- cubic perovskite calcium zirconate: GGA-PBEsol (remark: doubtful) harmonic average of the effective mass of holes over crystal directions 1.256 mₑ
- YLuAl2O6 [P-3m1, trigonal], biaxially strained by +1% in the (0001) plane: GGA-PBE ΔE vs. the undeformed cell 1.576 meV atom⁻¹, mean in-plane stress σ∥ (positive = tensile) 2.239 GPa
- BiInSTe2, sheet: PBE0@PBE (remark: doubtful) ionization potential (IP) 5.73 eV
- WReS3Se [Cm, monoclinic]: MACE-MPA-0 (machine-learned potential) (remark: doubtful: it includes the strain energy of another functional's geometry) formation energy per atom -0.51 eV per atom
- Cu3PAs [P-6m2, hexagonal]: PET-OMAD-S (machine-learned potential) formation energy per atom 0.20 eV per atom
- titanium orthosilicate (TiSiO4) [P321, trigonal]: GGA-PBEsol electron band mass 2.11 mₑ
- zirconium disulfide (ZrS2) [P63/mmc, hexagonal]: PBE+D2 (remark: doubtful) density of states within about 0.2 eV of the Fermi energy 0.170 states/eV per atom
- AuAg2In [Fm-3m], at 6 GPa: GGA-PBEsol density of states within about 0.2 eV of the Fermi energy 0.265 states/eV per atom, average Fermi velocity 13.37 10⁵ m/s
- SnPtTe4 [P2/m]: PBE+D3(BJ) density of states within about 0.2 eV of the Fermi energy 0.368 states/eV per atom
- tantalum nitride (TaN) [P63mc, hexagonal]: GGA-PBE density of states within about 0.2 eV of the Fermi energy 0.207 states/eV per atom
- PbCdS2 [R3m, rhombohedral]: SevenNet-l3i5 (machine-learned potential) average volume per atom 30.9 Å³ per atom
- ordered LiTa0.5Nb0.5O3 [R3, rhombohedral]: PBE0@PBE calculated VBM–CBM gap 6.14 eV
- stishovite (SiO2) [P42/mnm]: PET-MAD-S 1.6 (machine-learned potential) Hill shear modulus 221.6 GPa, VRH-averaged elastic modulus E 529.5 GPa, elastic constant C11 425.6 GPa, elastic constant C12 176.7 GPa, elastic constant C13 186.8 GPa, elastic constant C33 723.1 GPa [observed: shear modulus = 220 GPa (stishovite, 298 K, Voigt-Reuss-Hill average), Young's modulus = 531 GPa (ultrasonic sound velocities), C11 = 453 GPa (stishovite (rutile structure), 298 K), C12 = 211 GPa (stishovite (rutile structure), 298 K), C13 = 203 GPa (stishovite (rutile structure), 298 K), C33 = 776 GPa (stishovite (rutile structure), 298 K)]
- CaOsO2S [P4/mmm, tetragonal]: RPBE (remark: doubtful: it includes the strain energy of another functional's geometry) formation energy per atom -1.11 eV per atom
- CrVO4 [Cmmm]: SevenNet-l3i5 (machine-learned potential) average volume per atom 10.2 Å³ per atom [observed: CrVO4 (Cmcm): volume = 11.38 Å³/atom (diffraction)]
- CdZnSSe [Pmm2]: GGA-PBEsol cell length a 4.003 Å, cell parameter along the b axis 4.054 Å, c-axis length 5.787 Å, ρ 5.107 g/cm^3, nearest-neighbor distance averaged over all atoms 2.420 Å, minimum first-shell distance around Zn 2.357 Å
- ordered CdSn0.5Ge0.5O3 [R3, rhombohedral], using the Zn2SnGeO6 cell parameters: HSE06@PBE calculated direct gap Eg,dir 2.937 eV
- Zr3Se4Te2 [P-3m1, trigonal]: GGA-PBEsol (remark: doubtful: it includes the strain energy of another functional's geometry) formation energy per atom -1.19 eV per atom
- Cd2SSe [P-4m2]: HSE06@PBE calculated VBM–CBM gap 1.51 eV
- CdMnSe2 [Pm, monoclinic], biaxially strained by +3% in the (100) plane: mBJ magnetization M 0.00 μB/atom
- BaSrZr2O6 [Amm2], -3% biaxial strain in the (010) plane: rigid-ion Morse (force field) (remark: doubtful) ΔE vs. the undeformed cell 30.48 meV atom⁻¹, mean in-plane stress σ∥ (positive = tensile) -11.80 GPa
- platinum digermanide (PtGe2) [P6/mmm, hexagonal]: GGA-PBE density of states within about 0.2 eV of the Fermi energy 0.732 states/eV per atom, average Fermi velocity 5.655 10⁵ m/s, structural energy difference relative to the Pnnm form 582.4 meV atom⁻¹
- CdZnS2 [R3m]: PET-OMAD-S+D3(BJ) (machine-learned potential) average volume per atom 21.3 Å³ per atom
- W2TiMoSe8 [Pmm2, orthorhombic], biaxially strained by +1% in the (010) plane: PBE+D3(BJ) density of states within about 0.4 eV of the Fermi energy 0.316 states/eV per atom, ΔE vs. the undeformed cell 2.443 meV atom⁻¹, mean in-plane stress σ∥ (positive = tensile) 2.030 GPa